{"compound": "Tl2Mn3O7", "space_group": "No. 2", "method": "PBE+U", "highest spin moment of any atom [μB]": 3.190}
{"compound": "BaAl2HfO6", "space_group": "No. 146", "method": "PET-OMat-S (machine-learned potential)", "remark": "without LO-TO splitting", "highest-frequency Γ mode without LO–TO splitting [cm^-1]": 679}
{"compound": "VReS4", "system": "two-dimensional crystal, -1% biaxial strain in its plane", "method": "r²SCAN", "calculated band gap [eV]": 1.36}
{"compound": "GaIn5N6", "space_group": "P3m1", "method": "GGA-PBEsol", "unit-cell parameter a [Å]": 3.479, "lattice parameter c [Å]": 16.96, "crystallographic density D_x [g/cm³]": 6.798, "⟨d_NN⟩ [Å]": 2.100, "minimum distance from N to its nearest neighbors [Å]": 1.931, "longest N–neighbour distance in the first coordination sphere [Å]": 2.180}
{"compound": "RuIrNiCu", "space_group": "No. 25", "system": "-1.5% uniaxial strain along [100], other dimensions held", "method": "GGA-PBE", "remark": "doubtful", "uniaxial tensile stress (negative in compression) [GPa]": -7.209}
{"compound": "Hf2TiVO8", "space_group": "P2", "method": "WC", "remark": "doubtful: it includes the strain energy of another functional's geometry", "formation energy [eV atom⁻¹]": -3.11}
{"compound": "TaNbSb2", "space_group": "No. 7", "method": "PET-OMat-S+D3(BJ) (machine-learned potential)", "cell volume per atom [Å^3/atom]": 20.8}
{"compound": "scandium tantalate", "space_group": "No. 7", "system": "at 12 GPa", "method": "GGA-PBEsol", "calculated minimum direct band gap [eV]": 3.552}
{"compound": "Zr3TaC4", "space_group": "No. 221", "method": "PET-OMat-S (machine-learned potential)", "cell volume per atom [Å^3/atom]": 12.5}
{"compound": "KBiCl4", "system": "two-dimensional crystal", "method": "GGA-PBE", "calculated band gap [eV]": 2.76}
{"compound": "BTO", "space_group": "No. 38", "system": "+2.4% biaxial strain in the (001) plane", "method": "GGA-PBE", "remark": "doubtful: the result may have an error that comes from the set-up or the analysis", "electron band mass [mₑ]": 1.20, "measured": "unstrained BaTiO3 (phase not stated): electron mass 10 m_e (smallest effective mass, slightly oxygen-deficient)"}
{"compound": "BaSrPb2O6", "space_group": "No. 225", "system": "on the lattice of BaSrTi2O6", "method": "GGA-PBEsol", "⟨d_NN⟩ [Å]": 2.134, "mean distance d_avg of the 6 nearest atoms from the Pb site [Å]": 1.971}
{"compound": "fluorite-type strontium fluoride", "method": "LDA", "cell volume per atom [Å^3/atom]": 15.1, "measured": "volume 15.54 Å³/atom (diffraction)"}
{"compound": "GaAl3N4", "space_group": "No. 115", "system": "-3.6% biaxial strain in the (110) plane", "method": "CHGNet 0.3.0 (machine-learned potential)", "remark": "without LO-TO splitting", "highest-frequency Γ mode without LO–TO splitting [cm^-1]": 721}
{"compound": "La2TaNbO8", "space_group": "No. 3", "system": "-1% uniaxial strain along [001]", "method": "GGA-PBEsol", "cell volume per atom [Å^3/atom]": 13.5}
{"compound": "GaAl7As8", "space_group": "No. 12", "method": "GGA-PBEsol", "unit-cell parameter a [Å]": 11.90, "lattice parameter b [Å]": 7.508, "lattice parameter c [Å]": 6.513, "crystallographic density D_x [g/cm³]": 4.896, "⟨d_NN⟩ [Å]": 2.620, "lattice parameter β (conventional cell) [degrees]": 90.09}